Simulation summary

## monoclinic Cu₂GeS₃, +2% (001) biaxial strain
DFT (PBEsol) results
volume: 18.4 Å³ per atom

## SnO2 in P3221
rev-vdW-DF2 results
volume: 16.7 Å³ per atom
experiment: SnO2 (P42/mnm): volume 11.91 Å³/atom (diffraction)

## orthorhombic FeSbAs in Pmn2₁, No. 31, +1% (001) biaxial strain
DFT-LDA results
volume: 17.0 Å³ per atom

## orthorhombic Ir₂FeMoB₂ in Pmn2₁, No. 31, -2% (010) biaxial strain
DFT (PBEsol) results
volume: 11.1 Å³ per atom

## cubic IrVSi in F4̄3m, No. 216
WC results
volume: 15.4 Å³ per atom

## tetragonal SnTi₂SrO₆ in P4/mmm, No. 123, at 4.5 GPa
r2SCAN meta-GGA results
volume: 11.8 Å³ per atom

## orthorhombic Al₅GaAs₆ in Pmm2, No. 25, -1.5% (001) biaxial strain
GFN1-xTB (tight binding) results
volume: 21.8 Å³ per atom

## monoclinic AlGaN₂ in Cm, No. 8
DFT (PBEsol) results
volume: 10.9 Å³ per atom